DFT results

formula; space group; case; functional; remark; result; lab value
I1 Nd1 O1; P4/nmm, No. 129; at 2 GPa; PBE+D3(BJ); -; relative change in volume ΔV/V_0 -5.968 %; -
rutile VO2; P42/mnm, No. 136; -; DFT-LDA; -; bulk modulus B 278 GPa; VO2 (monoclinic M1, P21/c): bulk modulus 194 GPa (single crystal, 300 K, single-crystal XRD equation of state)
Si4 Ta2 Ti1 V1; P2/m, No. 10; -; GGA-PBEsol; -; "D_calc 7.497 g cm⁻³; average nearest-neighbor distance 2.483 Å; a-axis lattice constant 6.119 Å; lattice constant b 3.558 Å; unit-cell parameter c 6.185 Å; cell angle beta (conventional cell) 109.5 deg"; -
rutile (TiO2); -; +2.4% uniaxial strain along [001]; GGA-PBE; -; "a-axis lattice constant 4.608 Å; unit-cell parameter c 3.039 Å; D_calc 4.110 g cm⁻³; average nearest-neighbor distance 1.980 Å; minimum distance from O to its nearest neighbors 1.980 Å; maximum first-shell O–neighbour separation r_max 1.989 Å"; "unstrained TiO2 (rutile, P42/mnm): density 4.2 g/cm³ (293 K); unstrained TiO2 (tP6, P42/mnm): a = 4.59 Å"
K3 Rb1 Se1 Te4; Ima2, No. 46; -; SCAN; doubtful: it includes the strain energy of another functional's geometry; E_f -0.70 eV/atom; -
BiSbSe3; -; sheet, +2% biaxial strain in its plane; r²SCAN; doubtful; electron affinity χ 5.24 eV; -
EuGa2S2Se2; Pm; +1.5% biaxial strain in the (001) plane; PET-OMat-S (machine-learned potential); -; "ΔE vs. the undeformed cell 2.029 meV/atom; average in-plane stress (tensile positive) 0.825 GPa"; -
GeSe; -; sheet, -1.5% biaxial strain in its plane; HSE06@PBE; -; calculated E_gap 1.00 eV; -